Calculated properties

| compound | symmetry | case | theory | remark | calculated energy gap [eV] | observed |
|---|---|---|---|---|---|---|
| cubic Mo3Pd | No. 223 | at the lattice parameters of Nb3Pd | LDA | - | 0.00 | - |
| rhombohedral perovskite LaAlO3 | - | +1% strain applied along the [11-20] axis | DD-PBE0 | - | 5.49 | unstrained LaAlO3 (R-3c): band gap 5.6 eV (single crystal, optical measurement) |
| rhombohedral Pb4CdSTe4 | No. 166 | biaxial ε∥ = +0.8%, (0001) plane | DD-r2SCANH | - | 0.95 | - |
| tetragonal Cs2Sr2AsSb | No. 99 | - | HSE06 | - | 1.74 | - |
| BaMg3Te4 | P63/mmc | - | LDA | - | 0.67 | - |
| K2CuIrH6 | P-3m1 | - | HSE06 | - | 3.24 | - |
| kesterite Ag2ZnGeS4 | No. 82 | - | TASK | - | 2.16 | Ag2ZnGeS4 (tetragonal, I-42m): band gap 2.5 eV |
| tetragonal FeNiSi2 | No. 123 | - | HSE06 | - | 0.00 | - |
| tetragonal TiAuAg2 | No. 139 | at the lattice parameters of ScAuAg2 | HSE06 | - | 0.00 | - |
| rhombohedral CrSbF6 | No. 148 | - | rev-vdW-DF2+U | - | 2.97 | - |
| monoclinic ReSeTe | No. 6 | - | HSE06+D3(BJ) | - | 0.00 | - |
| orthorhombic RbKAlF5 | No. 47 | +4.5% shear deformation between [010] and [100] | HSE06 | - | 8.46 | - |
| orthorhombic W2Nb | No. 63 | biaxial ε∥ = -2.4%, (100) plane | HSE06 | - | 0.00 | - |
| monoclinic AgTaO3 | No. 12 | - | PBEsol | - | 1.83 | - |
| tetragonal Y2LiSb4 | No. 115 | at the lattice parameters of Y2ZnSb4 | HSE06 | - | 0.00 | - |
| VSe2 | R3m | at 1 GPa | r2SCAN | doubtful: the gap is so narrow that the bands may be crossed or inverted | 0.14 | - |